When the wurtzite-derived zinc titanium nitride(010) surface (13.0 Å film) is calculated with r2SCAN meta-GGA, the theoretical smallest direct gap is 2.457 eV. We ran r2SCAN meta-GGA on the InSbTe2(11-20) surface (R3m, rhombohedral) (4.3 Å film) and found that its theoretical smallest direct gap is 1.509 eV. We ran HSE03 on NaAsS2 (C2/c, monoclinic) and found that its theoretical smallest direct gap is 2.063 eV and its hole mass (harmonic mean over directions) is 0.937 m_e. In experiments on NaAsS2 (P21/c), the band gap is 2.23 eV. We ran LAK on TiSiO4 (P21/c) and found that its theoretical smallest direct gap is 2.131 eV. When the SrHOI(010) surface (Pnma, orthorhombic) (8.4 Å film) is calculated with HSE06 hybrid DFT, the theoretical smallest direct gap is 4.507 eV. We ran r2SCAN+D3(BJ) on a sheet of NbS2Br2 (C2/m) (2 layers) and found that its theoretical smallest direct gap is 1.768 eV. We ran HISS+SOC on the CsCuSe(100) surface (Cmcm, orthorhombic) (8.2 Å film) and found that its theoretical smallest direct gap is 1.548 eV. When a slab cut parallel to the (110) plane of Pb3S2I2 (about 12 Å thick (on the ordered crystal's own axes)) is calculated with HSEsol, the theoretical smallest direct gap is 2.276 eV. We ran HSE06+D3(BJ) on a sheet of YClBr2 (C2/m) (2 layers) and found that its theoretical smallest direct gap is 5.319 eV. When ordered SnS0.5Se1.5 (P2/m, monoclinic) is calculated with r2SCAN+D3(BJ), the theoretical smallest direct gap is 1.191 eV. When AGS (AgGaS2) (Pna21, orthorhombic) is calculated with HISS, the theoretical smallest direct gap is 2.913 eV. Experimentally, AgGaS2 (Pna21) has a band gap of 2.7 eV (nanostructure, 295 K, optical absorption). We ran sX-LDA on the (101) face of zinc aluminum selenide (ZnAl2Se4) (I-42m, tetragonal) (14.6 Å film) and found that its theoretical smallest direct gap is 2.584 eV. Experiment gives bulk ZnAl2Se4 (I-4) a band gap of 3.5 eV (single crystal, 298 K). We ran HSE06 hybrid DFT on Sr3CoC3N3 (P63/m, hexagonal) and found that its theoretical smallest direct gap is 2.057 eV. We ran MGGAC on Ca2AuO2Br (R-3m, rhombohedral) and found that its theoretical smallest direct gap is 3.291 eV. When the YAgSnTe3(100) surface (P21/m, monoclinic) (8.5 Å film) is calculated with HISS+SOC, the theoretical smallest direct gap is 1.154 eV. When NaCuZrTe3 (Pnma, orthorhombic) is calculated with HSE06 hybrid DFT, the theoretical smallest direct gap is 0.720 eV. We ran HSE12s on the Li2TiN2(11-20) surface (P-3m1, trigonal) (9.1 Å film) and found that its theoretical smallest direct gap is 2.719 eV. When the ordered ZnSe0.5Te0.5(010) surface (Cm, monoclinic) (8.3 Å film) is calculated with DFT (PBEsol), the theoretical smallest direct gap is 1.852 eV. In the lab, bulk ZnSe0.5Te0.5 (alloy, F-43m) shows a band gap of 2.12 eV. When the In2F3(010) surface (C2/m, monoclinic) (6.5 Å film) is calculated with AM05, the theoretical smallest direct gap is 1.320 eV. When Ga2AlBAs4 (Cm, monoclinic) is calculated with HISS, the theoretical smallest direct gap is 1.655 eV and the hole mass (harmonic mean over directions) is 0.197 m_e. When K2CdSnS4 (I-42m) is calculated with MVS, the theoretical smallest direct gap is 3.367 eV. When the ZnGaSnSb3(010) surface (Imm2, orthorhombic) (8.9 Å film) is calculated with DFT-LDA, the theoretical smallest direct gap is 0.167 eV. When the (110) face of indium sulphide (In2S3) (Imm2, orthorhombic) (11.2 Å film) is calculated with DFT (PBEsol), the theoretical smallest direct gap is 1.657 eV. Experimentally, bulk In2S3 (β, I41/amd) has a smallest direct gap of 2.0 eV (300 K, optical). We ran r2SCAN+D3(BJ)-ATM on the (001) surface of SrAg2Te2 (C2/c) (10.1 Å film) and found that its theoretical smallest direct gap is 1.943 eV. We ran HSE06 hybrid DFT on the (100) surface of Ba2HfS2Se2 (I4/mmm) (7.4 Å film) and found that its theoretical smallest direct gap is 1.829 eV. When GaAl3BAs5 (Imm2) is calculated with HSE06 hybrid DFT, the theoretical smallest direct gap is 1.541 eV. We ran HSEsol on the Zn3S2Te(100) surface (Imm2, orthorhombic) (9.9 Å film) and found that its theoretical smallest direct gap is 3.035 eV. We ran rSCAN on InGa2AlSe6 (C2/c) and found that its theoretical smallest direct gap is 0.662 eV. When the FrAsSe3(100) surface (P21, monoclinic) (4.9 Å film) is calculated with HSE06 hybrid DFT, the theoretical smallest direct gap is 1.289 eV. We ran HISS+SOC on the ordered HgSe0.5Te0.5(100) surface (P-4m2, tetragonal) (20.2 Å film) and found that its theoretical smallest direct gap is 0.534 eV. We ran HSE06 hybrid DFT on the Ge4C(110) surface (C2/m, monoclinic) (3.6 Å film) (remark: doubtful) and found that its theoretical smallest direct gap is 0.560 eV. When the FrInO2(110) surface (I-42d, tetragonal) (20.2 Å film) is calculated with HISS, the theoretical smallest direct gap is 3.513 eV.